First-principles data

Q: What does r²SCAN+D3 give for B1 silver monochloride?
A: The longitudinal speed of sound is 3.39 km/s, the transverse speed of sound is 1.23 km/s and the Debye temperature is 145 K.
Measurements on AgCl (Fm-3m) find a longitudinal speed of sound of 3.132 km/s (rock salt, 293 K, Hill average of single-crystal constants, ultrasonic pulse), a transverse speed of sound of 1.206 km/s (rock salt, 300 K, Hill average of single-crystal constants, ultrasonic pulse) and a Debye temperature of 180 K (calorimetric, Debye fit near T = 0.3 theta).

Q: What does r²SCAN0 give for orthorhombic S3SnZr in Pnma, orthorhombic?
A: The highest phonon at Γ with LO-TO splitting is 350 cm⁻¹.

Q: What does PBEsol with its own U and V give for orthorhombic ISSc in Pmmn, orthorhombic (using the r2SCAN-rVV10 relaxed structure)?
A: The calculated band gap is 2.5 eV.

Q: What does PET-OMATPES (a learned potential that was trained on r²SCAN), at its own relaxed structure and not DFT's give for Zr5Pb3 in P63/mcm?
A: The formation energy is -0.4 eV per atom.
When it is measured, the formation enthalpy is -404.8 kJ/mol, or -0.5244 eV/atom (high-temperature direct synthesis calorimetry).

Q: What does DD-RSH-CAM with spin-orbit coupling give for cubic caesium tin chloride in Pm-3m, cubic (using the r2SCAN-rVV10 relaxed structure)?
A: The calculated band gap is 1.2 eV.
Experiment gives CsSnCl3 (Pm-3m) a band gap of 2.83 eV (cubic perovskite, powder, 300 K, UV-visible diffuse reflectance).

Q: What does BEEF-vdW give for α-BeH2 in Ibam?
A: The lattice constant a is 4.285 Å, the lattice constant b is 9.219 Å and the lattice constant c is 7.755 Å.
In experiments on BeH2 (Ibam), a = 4.16, b = 9.082, c = 7.707 Å (diffraction, on the paper's own axes).

Task: estimate the LC-ωPBE result for Cu2ZnGeSe4 in I-4 (on the r2SCAN structure).
Answer: calculated least direct gap 5.49 eV
Experiment gives Cu2ZnGeSe4 (I-4) a band gap of 1.38 eV (powder, diffuse reflectance).

Q: What does PBE give for half-Heusler CoHfSb?
A: The volume is 19 Å³ per atom.

Q: What does r²SCAN+D3 give for monoclinic diphosphorus pentaselenide in P21/c, monoclinic?
A: The lattice constant a is 6.958 Å, the lattice constant b is 20.425 Å, the lattice constant c is 5.778 Å and the cell angle β is 113.90 degrees.

Q: What does HSE06 give for hexagonal niobium diboride?
A: The formation energy is -0.8 eV per atom.
As measured, it has a formation enthalpy of -247 kJ/mol (298 K, oxygen bomb calorimetry).

Q: What does BEEF-vdW give for PdH in Fm-3m?
A: The elastic constant C33 is 180 GPa, the elastic constant C44 is 60.4 GPa and the elastic constant C66 is 60.4 GPa.

Q: What does B3LYP give for hexagonal tantalum disilicide?
A: The lattice constant a is 4.845 Å and the lattice constant c is 6.596 Å.
As measured, it has a = 4.773, c = 6.552 Å (CrSi2 type).